Computed values

| crystal | symmetry | case | functional | remark | result | observed |
|---|---|---|---|---|---|---|
| WNiSi4 | C2/m | - | GGA-PBE | - | density of states within about 0.4 eV of the Fermi level 0.303 states/eV per atom | - |
| NiO | R-3m, rhombohedral | - | GGA-PBEsol | - | largest spin moment on one atom 1.339 μB | ordered moment = 1.94 μB (for Ni, 2 K, neutron powder diffraction) |
| NbW3S8 | P-6m2 | -2% uniaxial strain along [0001] | PBE+D3(BJ) | - | volume 17.3 Å³ per atom | - |
| NiCu2 | Fm-3m | - | RPBE | - | volume 14.4 Å³ per atom | - |
| PtNi3GeSi3 | Pm, monoclinic | -1.5% uniaxial strain along [001] | SevenNet-l3i5 (machine-learned potential) | - | volume 13.2 Å³ per atom | - |
| VSe2 | P-3m1 | - | PBE+D3(BJ) | not the ground state | density 6.149 g/cm³; mean distance to the nearest neighbour 2.471 Å; lattice constant a 3.300 Å; lattice constant c 5.980 Å; mean distance from the V site to its 6 nearest neighbours 2.471 Å | a = 3.356, c = 6.104 Å (1T trigonal, powder X-ray diffraction) |
| SbRhS4 | - | 2D slab | rSCAN | - | calculated smallest direct gap 0.605 eV | - |
| Bi4PO4Br | C2/m, monoclinic | - | SevenNet-0 (machine-learned potential) | - | volume 19.0 Å³ per atom | - |
| BAs | P63/mmc | -1% biaxial strain in the (0001) plane | r2SCAN+rVV10 | - | volume 18.1 Å³ per atom | unstrained BAs (F-43m): volume = 13.63 Å³/atom (diffraction) |
| 10H-ZnS | - | +1.6% biaxial strain in the (0001) plane | GGA-PBE | - | mean electron effective mass 0.16 electron masses | unstrained ZnS (F-43m): electron mass = 0.2 m_e (infrared cyclotron resonance in pulsed fields) |
| ordered Ga0.5Al0.5P | P3m1, trigonal | P3m1 order with 38% unlike pairs | GGA-PBE | - | formation energy -0.52 eV per atom | - |
| HfSiO4 | Cmmm, orthorhombic | at 3 GPa | GGA-PBEsol | - | volume 10.0 Å³ per atom | HfSiO4 (I41/amd) at ambient pressure: volume = 10.73 Å³/atom (diffraction) |